Simulation summary

Crystal	Space group	Theory	Result	experiment
L12 FePd3	-	DFT (r2SCAN)	length of lattice vector a 3.861 Å	a = 3.849 Å
rock-salt MgS	Fm-3m	BLYP	ion-clamped dielectric constant 5.22	electronic permittivity = 5.1 (rock salt)